- cubic HfZr3Co4Pt4In4 in P-43m, noncollinear tetrahedral spin configuration: HISS (remark: doubtful) energy relative to the parallel start 6.554 meV per Co atom
- monoclinic VSi4C4Sn in Cm: SevenNet-0 (machine-learned potential) formation energy 0.09 eV per atom
- Pb4MnSe2Te3 in I4mm, -1.2% biaxial strain in the (001) plane: HSE06 (remark: not the ground state) volume 30.4 Å³ per atom
- hexagonal HgCoS2 in P6_3/mmc: MACE-MPA-0 (machine-learned potential) (remark: doubtful: it relaxed to a cell whose proportions differ from the given one's by over 8%) shear modulus (Hill average) 11.42 GPa, Young's modulus (Hill average) 31.07 GPa, elastic constant C11 70.73 GPa, elastic constant C12 36.38 GPa, elastic constant C13 28.72 GPa, elastic constant C33 35.00 GPa
- tetragonal Fe6IrPdAl8 in I4/mmm: PET-OMat-S (machine-learned potential) lowest optical phonon at the zone centre (negative if imaginary) -150.6 cm⁻¹
- tetragonal FeNi4Zn3 in P4/mmm: PBEsol magnetic moment 0.41 μB per atom
- triclinic Ag2Zn2AlGaTe6 in P1: PBEsol volume 29.2 Å³ per atom
- trigonal CsLaCdCl6 in P312: PBEsol calculated smallest direct gap 4.159 eV
- TiSn3O8 in Immm: r²SCAN electron effective mass 1.22 electron masses
- tetragonal CaCuZn2Se4 in I-42m, +1.2% uniaxial strain parallel to [110]: vdW-DF-C09 (remark: doubtful: the average over energy may be far from the value at the Fermi level itself, and can even change the other way) density of states within about 0.2 eV of the Fermi level 0.968 states/eV per atom
- cubic Lu3InC in Pm-3m, (110) in-plane biaxial strain of +0.8%: PET-OMat-S (machine-learned potential) energy relative to the unstrained cell 1.746 meV/atom, mean in-plane stress, positive in tension 1.586 GPa
- orthorhombic CdHgSSe in Ima2, (001) in-plane biaxial strain of +3%: Stillinger-Weber (force field) energy relative to the unstrained cell 12.41 meV/atom, mean in-plane stress, positive in tension 2.422 GPa
- orthorhombic Ba5Mg in Cmmm: HSE06 density of states within about 0.2 eV of the Fermi level 1.108 states/eV per atom, shear modulus (Hill average) 5.89 GPa, Young's modulus (Hill average) 14.58 GPa, energy relative to the C2/m structure 31.48 meV/atom, Poisson's ratio (Hill average) 0.238, longitudinal speed of sound in a polycrystal 2.236 km/s
- cubic Ta2CrMn in Fm-3m: r²SCAN density 13.55 g/cm³, mean distance to the nearest neighbour 2.652 Å, lattice constant a 6.125 Å, mean distance from the Ta site to its 8 nearest neighbours 2.652 Å
- Cr3Co in Pm-3n, -0.8% uniaxial strain along [001]: PBEsol volume 10.8 Å³ per atom
- monoclinic ordered SnS1.5Se0.5 in C2/m, (001) in-plane biaxial strain of +1%: rev-vdW-DF2 volume 24.7 Å³ per atom
- tetragonal CaLaZn in I4mm: r²SCAN volume 30.7 Å³ per atom
- tetragonal Ca3Al2O6 in I4/mmm: PBEsol hole mass (harmonic mean over directions) 1.011 m_e, shear modulus (Hill average) 74.94 GPa, Young's modulus (Hill average) 191.6 GPa, elastic constant C11 221.3 GPa, elastic constant C12 167.8 GPa; vs measured: Ca3Al2O6 (Pa-3): Young's modulus 145 GPa
- Mg2AuGaSe4 in I-42m: PBEsol volume 25.2 Å³ per atom
- Fe2Ir4GaAl in P4/mmm: PBEsol volume 13.4 Å³ per atom
- hexagonal WSe2 in P-6m2, applied [11-20]–[1-100] shear of +1.8%: r²SCAN hole mass (harmonic mean over directions) 0.937 m_e; vs measured: WSe2 (single layer, P63/mmc): hole mass 0.54 m_e (monolayer, film, ARPES)
- orthorhombic IrB2 in Pmmn: PBEsol lowest optical phonon at the zone centre (negative if imaginary) 63.53 cm⁻¹
- rhombohedral CdSiCl6 in R-3: SevenNet-0+D3(BJ) (machine-learned potential) (remark: without LO-TO splitting) highest zone-center phonon 420 cm⁻¹
- C6H4F8N2O6 in P-1, +1.6% biaxial strain in the (100) plane: r²SCAN+rVV10 energy relative to the unstrained cell 0.417 meV/atom, mean in-plane stress, positive in tension 0.403 GPa
- monoclinic La2Cr2C3 in C2/m: r²SCAN mean distance from the Cr site to its 4 nearest neighbours 1.961 Å
- tetragonal Cs3TaSe4 in I-42m: GAM (remark: without LO-TO splitting) highest zone-center phonon 254 cm⁻¹
- tetragonal ZrTe3 in P4/nmm: LDA (remark: doubtful) density of states within about 0.2 eV of the Fermi level 0.687 states/eV per atom
- orthorhombic CSe2 in Cmce, P = 2 GPa: PET-MAD-S 1.6+D3(BJ) (machine-learned potential) enthalpy relative to the P42/mnm structure -37.80 meV/atom
- orthorhombic PtSn4 in Ccce: HSE06 volume 23.6 Å³ per atom; vs measured: volume 23.39 Å³/atom (diffraction)
- orthorhombic Nb5Pb in Cmmm: PBEsol density of states within about 0.2 eV of the Fermi level 0.843 states/eV per atom, shear modulus (Hill average) 54.08 GPa, Young's modulus (Hill average) 146.7 GPa, Poisson's ratio (Hill average) 0.356, longitudinal speed of sound in a polycrystal 4.886 km/s, transverse speed of sound in a polycrystal 2.312 km/s
- Co2NiGe3 in P4/mmm: r²SCAN formation energy 0.08 eV per atom
- rhombohedral CrTeBr in R3m: rVV10 hole mass (harmonic mean over directions) 0.660 m_e, largest spin moment on one atom 3.114 μB